β-brass (CuZn) [Pm-3m, No. 221], +1% (111) biaxial strain by GGA-PBEsol => volume per atom 12 A^3/atom [experiment: unstrained CuZn (Pm-3m): volume = 12.77 Å³/atom (diffraction)]
Al3Pt [Pm-3n, No. 223] by EAM (force field) => volume per atom 16 A^3/atom
RuTaAl2 [I4/mmm, No. 139] by PET-OMAD-S (machine-learned potential) => volume per atom 15 A^3/atom
C15 LaRh2 [Fd-3m] by GGA-PBEsol => volume per atom 18 A^3/atom [experiment: volume = 18.63 Å³/atom (diffraction)]
galena (lead sulphide) [Fm-3m, No. 225] by PW91 => volume per atom 27 A^3/atom [experiment: volume = 25.86 Å³/atom (120 K, diffraction)]
rock-salt tantalum monocarbide by GGA-PBE => volume per atom 11 A^3/atom [experiment: volume = 11.04 Å³/atom (diffraction)]
rock-salt calcium sulphide, +2.4% (001) biaxial strain by PBE+D3(BJ) => volume per atom 23 A^3/atom [experiment: unstrained CaS (Fm-3m): volume = 23.03 Å³/atom (diffraction)]
fcc strontium by r²SCAN => volume per atom 57 A^3/atom [experiment: volume = 56.32 Å³/atom (diffraction)]
MoAu3 [Fm-3m] by GGA-PBE (remark: not the ground state) => volume per atom 18 A^3/atom
beta′-AuZn, under 5 GPa pressure by r²SCAN => volume per atom 15 A^3/atom [experiment: AuZn (Pm-3m) at ambient pressure: volume = 16.23 Å³/atom (diffraction)]
titanium(II) chloride [Fm-3m, No. 225] by GGA-PBEsol => volume per atom 19 A^3/atom
half-Heusler titanium cobalt antimonide, under 8 GPa pressure by PET-OMAD-S (machine-learned potential) => volume per atom 16 A^3/atom
SrPd2P2 [I4/mmm] by LDA => volume per atom 17 A^3/atom [experiment: volume = 17.48 Å³/atom (diffraction)]
L12 Pt3Pb [Pm-3m, No. 221] by LDA => volume per atom 17 A^3/atom [experiment: volume = 16.71 Å³/atom (diffraction)]
cubic BaF2 [Fm-3m], +1.5% uniaxial strain along [110] by GGA-PBEsol => volume per atom 20 A^3/atom [experiment: unstrained BaF2 (Fm-3m): volume = 19.86 Å³/atom (diffraction)]
hexagonal close-packed yttrium, +0.5% (0001) biaxial strain by AM05 => volume per atom 32 A^3/atom [experiment: unstrained Y (P63/mmc): volume = 33.79 Å³/atom (diffraction)]
alpha-LiAlO2 [R-3m] by r²SCAN => volume per atom 8 A^3/atom [experiment: LiAlO2 (P41212): volume = 10.43 Å³/atom (345 K, diffraction)]
bcc molybdenum by r²SCAN => volume per atom 16 A^3/atom [experiment: volume = 15.59 Å³/atom (diffraction)]
3C-carborundum [F-43m, No. 216], uniaxial strain ε = +2.4% along [110] by EDIP (force field) => volume per atom 11 A^3/atom [experiment: unstrained SiC (F-43m): volume = 10.35 Å³/atom (diffraction)]
fluorite-type nickel disilicide by GGA-PBE => volume per atom 13 A^3/atom [experiment: volume = 13.17 Å³/atom (diffraction)]
La3ScN [Pm-3m] by PET-MAD-S 1.6 (machine-learned potential) => volume per atom 27 A^3/atom
hexagonal vanadium diboride by r²SCAN => volume per atom 8 A^3/atom [experiment: volume = 7.82 Å³/atom (diffraction)]
InTe [Fm-3m], -2% biaxial strain in the (111) plane by r²SCAN => volume per atom 30 A^3/atom [experiment: unstrained InTe (Fm-3m): volume = 29.22 Å³/atom (diffraction)]
chalcopyrite silver aluminum diselenide by PBE+D3(BJ) => volume per atom 25 A^3/atom [experiment: volume = 23.83 Å³/atom (diffraction)]
In3N2As [P3m1, No. 156] by GGA-PBE => volume per atom 20 A^3/atom
AuNi2Si [Fm-3m, No. 225] by r²SCAN => volume per atom 13 A^3/atom
CdPd [P-6m2, No. 187] by GGA-PBE => volume per atom 18 A^3/atom [experiment: CdPd (P4/mmm): volume = 16.64 Å³/atom (diffraction)]
cubic K3Sb [Fm-3m] by LDA => volume per atom 34 A^3/atom [experiment: volume = 38.29 Å³/atom (diffraction)]
rock-salt SrTe [Fm-3m], +2.4% biaxial strain in the (110) plane by SevenNet-0 (machine-learned potential) => volume per atom 39 A^3/atom
NbRuAl2 [I-4m2, No. 119] by PET-OMat-S (machine-learned potential) => volume per atom 15 A^3/atom
CaCu2Si2 [I4/mmm, No. 139] by PET-OMAD-S (machine-learned potential) => volume per atom 16 A^3/atom [experiment: volume = 16.32 Å³/atom (diffraction)]
Si2As2O [Cmc21, No. 36] by GGA-PBE => volume per atom 21 A^3/atom